{"compound": "trigonal Zr3Ge2Sn", "space_group": "P3m1", "method": "HSE06", "computed bandgap energy [eV]": 0.00}
{"compound": "tetragonal germanium(IV) selenide", "space_group": "I4/mcm", "method": "PBEsol", "computed bandgap energy [eV]": 0.00, "measured": "GeSe2 (P21/c): band gap = 2.74 eV (at an unstated temperature)"}
{"compound": "HfSH2", "space_group": "R3m", "method": "HSE06", "computed bandgap energy [eV]": 1.05}
{"compound": "orthorhombic GaAlTe2Se", "space_group": "Cmc21", "method": "vdW-DF2", "computed bandgap energy [eV]": 0.23}
{"compound": "hexagonal ZrTa2AlC2", "space_group": "P63mc", "method": "HISS", "computed bandgap energy [eV]": 0.00}
{"compound": "tetragonal NbZn2Mg", "space_group": "P4/mmm", "method": "optB86b-vdW", "computed bandgap energy [eV]": 0.00}
{"compound": "tetragonal TiNb2Si2", "space_group": "P4/mbm", "method": "PBEsol+DMFT", "computed bandgap energy [eV]": 0.00}
{"compound": "Cs2LiAlCl6", "space_group": "Fm-3m", "system": "at 1.5 GPa", "method": "LDA", "computed bandgap energy [eV]": 3.79}
{"compound": "rhombohedral KTlI2", "space_group": "R3m", "system": "uniaxially strained by +3% along [11-20]", "method": "r2SCAN+SOC", "computed bandgap energy [eV]": 2.93}
{"compound": "rhombohedral AuCoO2", "space_group": "R-3m", "method": "HSE06", "computed bandgap energy [eV]": 1.40}
{"compound": "anatase (titania)", "system": "uniaxially strained by +1.6% along [001]", "method": "LDA", "computed bandgap energy [eV]": 2.09, "measured": "unstrained TiO2 (anatase, I41/amd): band gap = 3.26 eV (powder, 300 K, UV-VIS-NIR reflection spectroscopy)"}
{"compound": "orthorhombic HfNb5Pd2", "space_group": "Immm", "method": "HSE12", "computed bandgap energy [eV]": 0.00}
{"compound": "orthorhombic SrIr2B2", "space_group": "Fddd", "method": "r2SCAN", "computed bandgap energy [eV]": 0.00}
{"compound": "monoclinic LaHS2", "space_group": "P21/m", "system": "uniaxially strained by -1% along [100]", "method": "PBEsol", "computed bandgap energy [eV]": 2.22}
{"compound": "BiSbSe2Te", "space_group": "P21/m", "system": "at 3 GPa", "method": "sX-LDA", "computed bandgap energy [eV]": 0.42, "measured": "BiSbSe2Te (alloy, R-3m) at ambient pressure: band gap = 0.26 eV (5 K, onset of infrared transmittance)"}
{"compound": "rhombohedral CsRhSe2", "space_group": "R-3m", "method": "PBEsol", "computed bandgap energy [eV]": 0.72}
{"compound": "tetragonal AlBP2", "space_group": "P-4m2", "method": "B3LYP", "computed bandgap energy [eV]": 2.09}
{"compound": "L12 TaRh3", "system": "uniaxially strained by -3.6% along [110]", "method": "r2SCAN+SOC", "computed bandgap energy [eV]": 0.00}
{"compound": "Mg4ZnCd3Hg4", "space_group": "P-43m", "system": "on the lattice of Mg4ZnCd3In4", "method": "HSE06", "computed bandgap energy [eV]": 0.00}
{"compound": "tetragonal Zr2MoRh", "space_group": "P4/mmm", "method": "mBEEF", "computed bandgap energy [eV]": 0.00}
{"compound": "Al4P3Sb", "space_group": "Amm2", "method": "vdW-DF3-opt2", "computed bandgap energy [eV]": 0.46}
{"compound": "monoclinic Nb2WMo", "space_group": "C2/m", "method": "r2SCAN+SOC", "computed bandgap energy [eV]": 0.00}
{"compound": "monoclinic MgCdZn2TeS3", "space_group": "Cm", "method": "HSE06", "computed bandgap energy [eV]": 2.18}
{"compound": "orthorhombic Mo2Pd5Ir", "space_group": "Amm2", "system": "applied [100]–[001] shear of +1.12%", "method": "r2SCAN+SOC", "computed bandgap energy [eV]": 0.00}
{"compound": "rhombohedral InGaAl3N5", "space_group": "R3m", "method": "HSE06", "computed bandgap energy [eV]": 2.25}
{"compound": "hexagonal PtAgZn6", "space_group": "P-6m2", "method": "HSE12s+SOC", "computed bandgap energy [eV]": 0.00}
{"compound": "spinel CdAl2O4", "space_group": "Fd-3m", "system": "+3% shear strain between [110] and [001]", "method": "HSE06", "computed bandgap energy [eV]": 4.34}
{"compound": "monoclinic SiSH2", "space_group": "Cm", "method": "DSH", "computed bandgap energy [eV]": 3.38}
{"compound": "orthorhombic GaAl3N4", "space_group": "Amm2", "method": "HSEsol", "computed bandgap energy [eV]": 4.32, "measured": "GaAl3N4 (alloy, P63mc): band gap = 5.2 eV (film, doped, 295 K, photoluminescence)"}
{"compound": "Ti6CN5", "space_group": "R32", "method": "r2SCAN", "computed bandgap energy [eV]": 0.00}
{"compound": "CsRb2GaF6", "space_group": "P-1", "method": "HSE06", "computed bandgap energy [eV]": 7.97}
{"compound": "LuScZnIn", "space_group": "I4/mmm", "system": "+3% biaxial strain in the (110) plane, other dimensions held", "method": "r2SCAN+SOC", "computed bandgap energy [eV]": 0.00}